{"compound": "Br4 O1 Re1 Tl1", "space_group": "C2/m", "method": "r²SCAN+rVV10", "Re spin moment magnitude (with SOC) [Bohr magnetons]": 0.71}
{"compound": "lithium strontium rhodium fluoride LiSrRhF₆", "space_group": "P312", "method": "r²SCAN", "Pugh's ratio B/G": 2.65, "compressional wave velocity [km/s]": 4.75, "speed of sound (transverse waves) [km/s]": 2.38, "average sound velocity [km/s]": 2.67, "Debye temperature (ΘD) [K]": 331, "minimal lattice thermal conductivity (k_min) [W/(m K)]": 0.92}
{"compound": "niobium sulfide Nb₁₄S₅", "space_group": "Pnma", "method": "r²SCAN", "CIE 1976 lightness": 80, "a* coordinate in CIELAB color space": 1, "CIELAB b* (+ yellow, − blue)": 3, "C* value in CIELAB color space": 3}
{"compound": "Li4 O8 P2 Zn1", "space_group": "P2₁/c", "method": "r²SCAN shifted to the HSE06 gap", "refractive index in the long-wavelength limit": 1.57, "optical dielectric constant": 2.46, "refractive index n (λ = 589 nm)": 1.58, "long-wavelength birefringence": 0.005, "birefringence Δn at 589 nm": 0.005, "νd": 80}
{"compound": "hafnium iron germanide Hf₄Fe₇Ge₆", "space_group": "Im-3m", "method": "r²SCAN", "ΔEf [eV atom⁻¹]": -0.3}
{"compound": "Ba1 Ge1 K2 O4", "space_group": "I-4", "method": "r²SCAN", "ΔE(VB1–VB2) [eV]": 0.00}
{"compound": "magnesium tellurite", "space_group": "Pnma", "method": "r²SCAN", "energy above the ground-state hull [meV atom⁻¹]": 64, "cohesive energy Ec [eV atom⁻¹]": 4.35, "ρ_calc [g/cm³]": 4.85, "formation energy E_f calculated with spin–orbit coupling (SOC) [eV atom⁻¹]": -1.837}
{"compound": "barium manganese aluminum telluride Ba₂MnAlTe₅", "space_group": "Cmc2₁", "method": "r²SCAN+rVV10", "Mn spin moment magnitude (with SOC) [Bohr magnetons]": 4.20, "spin contribution to the total magnetic moment with SOC [μB per formula unit]": 4.06}
{"compound": "americium silicide Am₃Si₄", "space_group": "Immm", "method": "r²SCAN", "volume [Å^3/atom]": 22}
{"compound": "α-zirconium(II) iodide", "space_group": "P2₁/m", "method": "r²SCAN+rVV10", "hole effective mass mh* at 13° from [100] [mₑ]": 0.75, "hole effective mass mh* at 13° from the (001) normal [mₑ]": 0.89, "mh* along b [mₑ]": 1.1}
{"compound": "cesium potassium plutonium bromide Cs₃KPu₂Br₉", "space_group": "P-1", "method": "r²SCAN+U", "volume [Å^3/atom]": 42}
{"compound": "monoclinic cesium trichlorostannate", "method": "r²SCAN+rVV10", "calculated minimum direct energy gap [eV]": 3.17, "calculated band gap in the presence of spin-orbit coupling [eV]": 3.11, "experiment": "optical gap 3.33 eV (at room temperature, by UV-visible absorption spectroscopy, on a powder)"}